Calculated properties

## Ni2FeGaMo2O8 [Pmma]
r2SCAN+U results
bulk modulus: 194 GPa

## hexagonal zirconium platinum boride (Zr4PtB6) [P-6m2, no. 187]
r²SCAN results
bulk modulus: 217 GPa

## monoclinic aluminum molybdenum oxide (Al2Mo4O9) [C2/m, no. 12]
r2SCAN+U results
bulk modulus: 170 GPa

## cubic Co-Ir-Be compound CoIrBe2 [Fm-3m, no. 225]
r²SCAN results
bulk modulus: 203 GPa

## triclinic ZnCO3·5H2O [P1, no. 1]
r2SCAN+rVV10 results
bulk modulus: 33 GPa

## tetragonal Pd-Bi compound PdBi2 [I4/mmm, no. 139]
r²SCAN results
bulk modulus: 52 GPa

## MnTe2O5 [P42/nbc]
r2SCAN+U results
bulk modulus: 54 GPa

## triclinic iron tantalum oxide (FeTaO4) [P-1, no. 2]
r2SCAN+U+rVV10 results
bulk modulus: 188 GPa

## ZrTcO4 [I-4m2]
r²SCAN results
bulk modulus: 181 GPa

## orthorhombic Sc-Ti-Fe compound ScTiFe2 [Cmcm, no. 63]
PBEsol results
bulk modulus: 160 GPa

## B20 MnSi [P213, no. 198]
r²SCAN results
bulk modulus: 189 GPa
lab value: bulk modulus = 167 GPa (X-ray diffraction in a diamond anvil cell)

## orthorhombic Co-Rh-Bi compound CoRhBi2 [Pmm2, no. 25]
r2SCAN+rVV10 results
bulk modulus: 53 GPa

## rhombohedral ordered Ge0.25Si0.75 [R-3, no. 148]
r²SCAN results
bulk modulus: 85 GPa

## hexagonal strontium copper arsenide (SrCuAs) [P63/mmc, no. 194]
r2SCAN+U results
bulk modulus: 63 GPa

## tetragonal Mn-Al compound Mn3Al5 [I-42d, no. 122]
r²SCAN results
bulk modulus: 97 GPa

## rhombohedral indium chromium oxide (In3CrO6) [R-3, no. 148]
r2SCAN+U results
bulk modulus: 179 GPa

## MnCo2Ga4 [P4/mmm]
r²SCAN results
bulk modulus: 110 GPa

## FeNi2Al3 [P-3m1]
r²SCAN results
bulk modulus: 162 GPa

## tetragonal Pa2GeS [I41/amd, no. 141]
r²SCAN results
bulk modulus: 124 GPa

## tetragonal mercury manganese telluride (HgMn4Te4) [P4/nmm, no. 129]
r2SCAN+rVV10 results
bulk modulus: 19 GPa

## orthorhombic rubidium platinum chromium telluride (Rb2PtCr2Te4) [Fmmm, no. 69]
r2SCAN+rVV10 results
bulk modulus: 20 GPa

## BiGaSe2 [R-3m]
r2SCAN+D4 results
bulk modulus: 41 GPa

## ScTi3Pd12 [Im-3m]
r²SCAN results
bulk modulus: 189 GPa

## hexagonal tungsten rhenium carbide (WRe2C2) [P63/mmc, no. 194]
r²SCAN results
bulk modulus: 416 GPa

## NaScTe2 [R-3m]
r2SCAN+rVV10 results
bulk modulus: 37 GPa

## monoclinic MgBePN3 [Cc, no. 9]
r²SCAN results
bulk modulus: 190 GPa

## wurtzite InP [P63mc, no. 186]
r2SCAN+rVV10 results
bulk modulus: 70 GPa
lab value: InP (F-43m): bulk modulus = 72.7 GPa

## Re3Fe4Pd [P-6m2]
r²SCAN results
bulk modulus: 216 GPa

## orthorhombic lithium calcium nickel nitride (LiCa4Ni3N4) [Pccm, no. 49]
PBEsol results
bulk modulus: 96 GPa

## La2FeGa6 [Fm-3m]
r²SCAN results
bulk modulus: 76 GPa

## Y3HfO(OH)11 [P1]
r2SCAN+rVV10 results
bulk modulus: 93 GPa

## hexagonal manganese indium gallium oxide (MnIn2GaO6) [P-6m2, no. 187]
r2SCAN+U results
bulk modulus: 193 GPa